Crystal; Symmetry; Case; Functional; V/N [Å^3/atom]; experiment
W2RhAl3; R-3m; -; r²SCAN; 14; -
LaScAl2O6; P-3m1; -; HSE; 12; -
Sr4CaTe5; R-3m; -; SevenNet-l3i5 (machine-learned potential); 37; -
CdBiI; P2_1/m; -; r2SCAN+D3(BJ); 36; -
LaCoIn4; Cmcm; -; GGA-PBEsol; 22; -
In3GaAs2Sb2; Fmm2; +0.75% biaxial strain in the (001) plane; DFT-LDA; 29; -
NiCo3Si8; Cmmm; -2.4% biaxial strain in the (001) plane; r²SCAN; 12; -
Fr4NaAg3S4; C2/m; at 2 GPa; GGA-PBEsol; 31; -
Ta3HfO8; Cmmm; -; MACE-MPA-0 (machine-learned potential); 11; -
Mn4Fe2GaSn; Pmmm; -; GGA-PBEsol; 12; -
SrMoS3; Pm-3m; at 6 GPa; BEEF-vdW; 21; -
Ba2BiSb3O8; Cm; -; r2SCAN+D3(BJ); 20; -
Ti3VCr2N2; P-3m1; -; PET-OMat-S (machine-learned potential); 12; -
AuSn; Cmmm; -; WC; 21; AuSn (P63/mmc): volume = 22.35 Å³/atom (diffraction)
SrFeRuO6; P-31m; -; r²SCAN; 13; -
MgZnNa4Si2Se8; Amm2; -; r²SCAN; 27; -